Simulation summary

1. GaCo2Ge [#225]: WC volume 11.8 Å³/atom
2. Ir6FeCr [#51], (2,2) superlattice: PBEsol+DMFT (remark: not the ground state) calculated band gap 0.00 eV
3. Ta2Pd5Ir5 [P2/m], 1 + 1 superlattice: HISS volume 14.6 Å³/atom
4. Cr2V [#227]: AM05 optical reflectivity at a wavelength of 589 nm 67.37 %, refractive index n (λ = 589 nm) 4.494, 589 nm extinction coefficient 4.991, refractive index n (λ = 193 nm) 1.135, 193 nm extinction coefficient 2.455
5. Al2PtIr [#225], (1,1) superlattice: HSE06 enthalpy of formation -1.04 eV/atom
6. CaLaTe2 [P4/mmm]: PET-OMAD-S (machine-learned potential) enthalpy of formation -1.51 eV/atom
7. Pt4La [#139]: r²SCAN enthalpy of formation -0.58 eV/atom
8. CdZr2C [#63]: r²SCAN a-axis length 3.322 angstrom, length of lattice vector b 18.30 angstrom, c lattice constant 4.683 angstrom, ρ_calc 7.157 g/cm^3, mean nearest-neighbour distance 2.415 angstrom, mean nearest-neighbour (NN) distance of zirconium for a coordination number of 2 2.287 angstrom
9. MoIr3 [P63/mmc]: PET-OMat-S (machine-learned potential) enthalpy of formation -0.36 eV/atom
10. Zn2PtPdO4 [#166], (2,2) superlattice: LDA (remark: doubtful: it includes the strain energy of another functional's geometry) enthalpy of formation -1.16 eV/atom
11. K2BrCl [#123], (3,3) superlattice: PBEsol static dielectric constant ε0 5.6
12. LaCo2BC [I4mm]: SevenNet-l3i5 (machine-learned potential) C44 27.51 GPa, maximum zone-centre vibrational frequency of the computational cell 532.7 cm^-1, νH 0.334, longitudinal wave speed cL in a polycrystal 5.380 km/s, speed of sound (shear waves, polycrystal) 2.684 km/s, Debye temperature (elastic) 381.7 K
13. Zn2CuPtLa [#129]: r²SCAN N(E) within ~0.4 eV of EF 0.544 states/eV per atom
14. Cu4Ge2TeSSe4 [Cm], 1 + 1 superlattice: PBEsol volume 21.4 Å³/atom
15. SnAgCuMgTe4 [#16], (1,1) superlattice: PBEsol volume 30.9 Å³/atom
16. TaNbMo6 [P4/mmm], 1 + 1 superlattice: r²SCAN N(E) within ~0.4 eV of EF 0.489 states/eV per atom
17. HfZrCuAgSn4 [Pmm2], 1 + 1 superlattice: PBEsol volume 20.1 Å³/atom
18. Fe2WMoTa4 [#123], (1,1) superlattice: LDA enthalpy of formation -0.16 eV/atom
19. Mg4CaBaSb4 [#65], (1,1) superlattice: PBEsol enthalpy of formation -0.65 eV/atom
20. HfSSe, sheet, two layers, turned 180°, Se over Hf: LDA bilayer E_bind per unit area 0.170 J/m²
21. AlFe3Si2 [#123]: LDA (remark: doubtful: it includes the strain energy of another functional's geometry) enthalpy of formation -0.65 eV/atom
22. PtNiSi [#129]: LAK calculated band gap 0.00 eV [expt.: PtNiSi (P-62m): band gap = 0 eV (metallic, no gap)]
23. Y2Si3Ge3 [#12], (2,2) superlattice: PBEsol enthalpy of formation -0.48 eV/atom
24. chalcopyrite-type SnZnSb2: HSE06 enthalpy of formation -0.12 eV/atom